{"compound": "SrCaTi2O6", "space_group": "I4mm", "method": "DFT (PBEsol)", "D_calc [g/cm^3]": 4.510, "average nearest-neighbor distance [angstrom]": 2.020, "lattice constant a [angstrom]": 5.460, "c lattice constant [angstrom]": 7.891, "mean distance d_avg of the 12 nearest atoms from the Ca site [angstrom]": 2.766}
{"compound": "WSSe", "system": "atomically thin sheet", "method": "HSEsol", "remark": "doubtful", "valence band maximum below the vacuum level [eV]": 5.53}
{"compound": "Fe2Se3O9", "space_group": "P63/m", "method": "DFT (r2SCAN)", "remark": "not the ground state", "net magnetic moment μ [μ_B/atom]": 0.71}
{"compound": "BiTeCl", "space_group": "#186", "system": "+1.5% axial strain along [0001] at fixed cross-section", "method": "r2SCAN+SOC", "directionally averaged hole effective mass (harmonic mean) [m₀]": 0.484}
{"compound": "SnSeTe", "space_group": "#164", "method": "r2SCAN+D3(BJ)", "electronic DOS in a window of about ±0.2 eV centered on the Fermi energy [states/eV per atom]": 0.428}
{"compound": "MoSeTe", "system": "sheet", "method": "PET-MAD-S 1.6 (machine-learned potential)", "mean 2D Young's modulus [N/m]": 90.58}
{"compound": "MgO", "space_group": "#123", "experiment": "MgO (periclase, Fm-3m): density = 3.6 g/cm³ (298 K)", "method": "rVV10", "D_calc [g/cm^3]": 2.110, "average nearest-neighbor distance [angstrom]": 2.000, "lattice constant a [angstrom]": 2.828, "mean distance d_avg of the 4 nearest atoms from the Mg site [angstrom]": 2.000}
{"compound": "Li4VH4", "space_group": "#87", "method": "PET-OMat-S (machine-learned potential)", "remark": "not the ground state; doubtful: it relaxed to a cell whose proportions differ from the given one's by over 8%", "lowest optical-branch frequency at the BZ center (negative for an imaginary mode) [cm⁻¹]": 189.9}
{"compound": "La6Ni6As17", "space_group": "#217", "method": "DFT (PBE)", "formation energy [eV atom⁻¹]": -0.77}
{"compound": "Na3NiF6", "space_group": "P21/c", "method": "DFT (r2SCAN)", "largest local magnetic moment (spin contribution) [Bohr magnetons]": 2.220}
{"compound": "LaLuY2O6", "space_group": "#6", "system": "uniaxially strained by -3% along [010]", "method": "hybrid DFT (HSE06)", "calculated E_gap [eV]": 5.33}
{"compound": "rhombohedral BaTiO3", "space_group": "R3m", "system": "-1% biaxial strain in the (0001) plane", "experiment": "unstrained BaTiO3 (perovskite, P4mm): band gap = 3.3 eV (approximate)", "method": "rSCAN", "calculated E_gap [eV]": 3.01}
{"compound": "LaY", "space_group": "#187", "system": "biaxial ε_∥ = +3.6%, (0001) plane", "method": "SCAN", "average Fermi velocity [10⁵ m/s]": 2.898, "average of the two in-plane principal stresses (tension taken as positive) [GPa]": 1.953}
{"compound": "Al7N2P3As2", "space_group": "#8", "method": "DFT (PBEsol)", "formation energy [eV atom⁻¹]": -0.60}
{"compound": "ordered ScGa0.5Al0.5O3", "space_group": "#187", "system": "uniaxially strained by +2.4% along [11-20]", "method": "GW (G0W0@PBE)", "calculated minimum vertical band gap [eV]": 5.268}
{"compound": "Sn2GeSi", "space_group": "Pmm2", "system": "+3% biaxial strain in the (001) plane, other dimensions held", "method": "PET-OMat-S (machine-learned potential)", "strain energy [meV per atom]": 16.46, "average of the two in-plane principal stresses (tension taken as positive) [GPa]": 2.892}
{"compound": "Ba2SiNbS6", "space_group": "P-3m1", "method": "DFT (PBE)", "remark": "doubtful: it includes the strain energy of another functional's geometry", "formation energy [eV atom⁻¹]": -1.30}
{"compound": "K2OsCl5Br", "space_group": "#107", "system": "biaxial ε_∥ = -3%, (001) plane", "method": "DFT (PBE)", "lattice constant a [angstrom]": 6.890, "c lattice constant [angstrom]": 10.47, "D_calc [g/cm^3]": 3.512, "average nearest-neighbor distance [angstrom]": 2.608, "shortest bond length from Cl to its first coordination sphere [angstrom]": 2.341, "distance from chlorine to the furthest atom in its first coordination sphere [angstrom]": 2.371}
{"compound": "SnSe", "system": "sheet", "method": "MACE-MPA-0 (machine-learned potential)", "lowest optical-branch frequency at the BZ center (negative for an imaginary mode) [cm⁻¹]": 42.80}
{"compound": "ordered Mg0.5Cd0.25Zn0.25O", "space_group": "#156", "system": "P3m1 ordered phase, 30% dissimilar pairs", "method": "DFT (PBE)", "energy measured from that of the P3m1 ordering with an unlike-pair fraction of 20% [meV per atom]": 2.956}
{"compound": "NiAs-type AuSn", "system": "under +4.5% shear between [0001] and [11-20]", "experiment": "unstrained AuSn (B8_1, P63/mmc): band gap = 0 eV (a metal, no gap)", "method": "DFT (PBE)", "calculated E_gap [eV]": 0.00}
{"compound": "NbMnCoAl", "space_group": "#216", "method": "SevenNet-0 (machine-learned potential)", "formation energy [eV atom⁻¹]": -0.39}
{"compound": "TaSbSe5", "space_group": "#107", "method": "DFT (r2SCAN)", "electronic DOS in a window of about ±0.2 eV centered on the Fermi energy [states/eV per atom]": 0.423}
{"compound": "WTa3O8", "space_group": "Cmmm", "method": "MACE-MPA-0 (machine-learned potential)", "remark": "doubtful: it relaxed to a cell whose proportions differ from the given one's by over 8%", "compression modulus [GPa]": 214}
{"compound": "Ni2RuCuAl2", "space_group": "P-4m2", "system": "at 10 GPa", "method": "DFT (PBE)", "electronic DOS in a window of about ±0.2 eV centered on the Fermi energy [states/eV per atom]": 0.841}
{"compound": "Ge2N2O", "space_group": "#36", "experiment": "volume = 13.68 Å³/atom (diffraction)", "method": "DFT (PBE)", "V/N [Å³ per atom]": 14.4}
{"compound": "TaMn3Zn4", "space_group": "#65", "system": "biaxial ε_∥ = +1.5%, (100) plane", "method": "DFT (PBEsol)", "electronic DOS in a window of about ±0.2 eV centered on the Fermi energy [states/eV per atom]": 0.623, "spin polarization ratio near the Fermi energy [%]": -17.92, "largest local magnetic moment (spin contribution) [Bohr magnetons]": 2.856, "strain energy [meV per atom]": 1.275, "average of the two in-plane principal stresses (tension taken as positive) [GPa]": 0.920}
{"compound": "WS3", "space_group": "P4/nmm", "method": "PET-MAD-S 1.6 (machine-learned potential)", "energy per atom referenced to the P6/mmm structure [meV per atom]": 9.06}
{"compound": "C14 Laves phase TiFe2", "space_group": "P63/mmc", "experiment": "ordered moment = 1.4 μB (for Fe, the largest, on the 6h site, at 4 K)", "method": "rSCAN", "remark": "doubtful", "electronic DOS in a window of about ±0.4 eV centered on the Fermi energy [states/eV per atom]": 0.701, "spin polarization ratio near the Fermi energy [%]": -11.34, "largest local magnetic moment (spin contribution) [Bohr magnetons]": 2.177}
{"compound": "cubic GeTe", "space_group": "Fm-3m", "method": "rev-vdW-DF2", "calculated minimum vertical band gap [eV]": 0.483}
{"compound": "RuCoNiSi6", "space_group": "#156", "system": "biaxial ε_∥ = +1.5%, (0001) plane", "method": "MACE-MPA-0 (machine-learned potential)", "strain energy [meV per atom]": 3.662, "average of the two in-plane principal stresses (tension taken as positive) [GPa]": 2.833}
{"compound": "δ-TiH2", "space_group": "Fm-3m", "method": "SCAN", "electronic DOS in a window of about ±0.2 eV centered on the Fermi energy [states/eV per atom]": 0.543, "average Fermi velocity [10⁵ m/s]": 2.001}